First-principles data

In the lab, unstrained CdCO3 (R-3c) shows a volume of 11.39 Å³/atom (diffraction). We ran PBE on otavite (cadmium carbonate) (biaxially strained by -1.2% in the (10-10) plane) and found that its atomic volume is 11.9 Å³ per atom. In the lab, Ta (Im-3m) shows a shear modulus of 68.9 GPa (293 K, isotropic aggregate), a Young's modulus of 185.7 GPa (isotropic), a C11 of 267 GPa (bcc) and a C12 of 160.9 GPa (single crystal, 298 K, ultrasonic pulse superposition). When bcc tantalum is calculated with PBE, the electronic density of states near the Fermi level (within about 0.2 eV) is 1.342 states/eV per atom, the average band velocity magnitude at E$_{F}$ is 5.920 10⁵ m/s, the polycrystalline shear modulus in the Voigt-Reuss-Hill approximation is 68.66 GPa, the Young's modulus (Voigt–Reuss–Hill average) is 184.4 GPa, the C$_{11}$ is 267.3 GPa and the C$_{12}$ is 159.7 GPa. We ran PBE on the hafnium zirconium titanium oxide HfZr$_{2}$TiO$_{8}$ (Cmm2) (biaxially strained by +2.4% in the (001) plane) and found that its length of lattice vector a is 6.973 Å, its length of lattice vector b is 6.984 Å, its c-axis length is 6.287 Å, its ρ is 5.822 g/cm^3, its average nearest-neighbor distance is 2.044 Å and its shortest Hf–neighbor distance in the first coordination shell is 2.085 Å. When unstrained LaGaO3 (Pnma) is measured, the band gap is 4.4 eV. When lanthanum gallate (LaGaO$_{3}$) (Imma) (uniaxially strained by +0.75% along [001]) is calculated with HSE06, the computed E$_{g}$^dir is 4.966 eV. We ran GFN1-xTB (tight binding) on CaF2-type cobalt disilicide (remark: without LO-TO splitting) and found that its highest Γ-point phonon frequency is 336 cm-1. We ran HSEsol on fluorite-type CrO2 (Fm-3m) and found that its largest local spin magnetic moment μ$_{spin}$ is 2.329 μB. We ran PBE on Ir2NiSi6 (Immm) and found that its ΔE$_{f}$ is -0.47 eV/atom. We ran HSE06 on MgSnS3 (P1) and found that its computed band-gap energy is 1.78 eV. When Ni$_{3}$SeO$_{6}$ (R3) (biaxially strained by -0.5% in the (10-10) plane) is calculated with PET-OMat-S (machine-learned potential) (remark: not the ground state), the strain energy per atom is 0.463 meV atom⁻¹ and the mean in-plane stress σ$_{∥}$ (positive = tensile) is -1.478 GPa. We ran HSE06 on an atomically thin sheet of ScSbSeTe$_{2}$ (uniaxial strain of -0.5% parallel to the shortest primitive vector) and found that its computed E$_{g}$^dir is 1.347 eV. When an atomically thin sheet of Cr$_{2}$I$_{2}$ClBr$_{3}$ (biaxial in-plane strain ε = -0.5%) is calculated with PBE, the largest local spin magnetic moment μ$_{spin}$ is 2.790 μB, the strain energy per atom is 0.479 meV atom⁻¹ and the average in-plane stress (tensile positive) is -0.199 N/m. We ran MACE-MPA-0 (machine-learned potential) on Pb$_{3}$STe$_{2}$ (I4/mmm) and found that its compression modulus is 38 GPa.